DFT results

[PBE] Mn₇FeNi₈ (space group Fmmm, no. 69), +1% axial strain along [100] at fixed cross-section: magnetic moment = 2.16 μB/atom
[PBE] In₃AlP₄ (space group Amm2, no. 38), +2% uniaxial deformation along [010]: longest distance from Al to its first shell of neighbours = 2.456 Å, mean transverse strain = -0.534 %
[LDA] Hf₂P (space group P-62m, no. 189), (0001) in-plane biaxial strain of -3% (remark: doubtful): density of states within about 0.2 eV of the Fermi level = 0.477 states/eV per atom
[PBE] GaInN₂ (space group R-3m, no. 166): elastic constant C33 = 381.1 GPa, elastic constant C44 = 95.57 GPa, Poisson's ratio (Hill average) = 0.356, longitudinal speed of sound in a polycrystal = 5.727 km/s, transverse speed of sound in a polycrystal = 2.704 km/s, elastic Debye temperature = 402.6 K
[PBE+D3(BJ)] MoReSSe₃ (space group P3m1, no. 156), external pressure of 1 GPa: volume = 18.5 Å³/atom
[PBEsol] Ta₄Nb₂C₃N₃ (space group P-62m, no. 189): lattice constant a = 5.154 Å, lattice constant c = 5.704 Å, density = 12.50 g/cm³, mean distance to the nearest neighbour = 2.225 Å
[PBEsol] MgGeN₂ (space group P3m1, no. 156), (0001) in-plane biaxial strain of +1% (remark: without LO-TO splitting): highest zone-center phonon = 806 cm-1
[PET-OMat-S (machine-learned potential)] Ni2HfTiO6 (space group R3): volume = 10.9 Å³/atom
[r2SCAN] 1:2 ordered perovskite Ba₃MgNb₂O₉, external pressure of 2.5 GPa (remark: doubtful): hole mass (harmonic mean over directions) = 1.279 m_e
[r2SCAN] BiSbS3 (space group C2), +2.4% biaxial strain in the (100) plane: electron effective mass = 0.49 m_e
[SevenNet-l3i5 (machine-learned potential)] Fe₃TlTe₃ (space group P6₃/m, no. 176): volume = 23.7 Å³/atom [experimental value: volume 22.84 Å³/atom (diffraction)]
[PBEsol] GaAlN2 (space group Pm), +1.2% biaxial strain in the (010) plane: electron effective mass = 0.24 m_e